Within DFT-HSE06, H1 O1 Sc1 (F-43m) is found to have a calculated bandgap of 4.33 eV. Co1 Ga1 Ge2 Mg2 (P-4m2) was studied in DFT-r2SCAN, where its calculated bandgap equals 0.00 eV. Experiment gives Al1 Ga2 N3 (alloy, P63mc) a band gap of 4.09 eV (film, photoluminescence peak). Al1 Ga2 N3 (P3m1) was studied in DFT-r2SCAN, where its calculated bandgap equals 2.45 eV. Al5 Co6 Si1 (Cmmm) was studied in DFT-r2SCAN, where its calculated bandgap equals 0.00 eV. Within DFT-HSE06, As1 Cd1 P1 (I212121) is found to have a calculated bandgap of 1.16 eV. Ag1 Au1 Si1 Te4 Zn1 (I-4) was studied in DFT-HSE06, where its calculated bandgap equals 0.98 eV. Within DFT-HSE06, TlBiTe2 (R-3m) (remark: without spin-orbit coupling) is found to have a calculated bandgap of 0.67 eV. ZrMoGe (Cmce) was studied in DFT-r2SCAN, where its calculated bandgap equals 0.00 eV.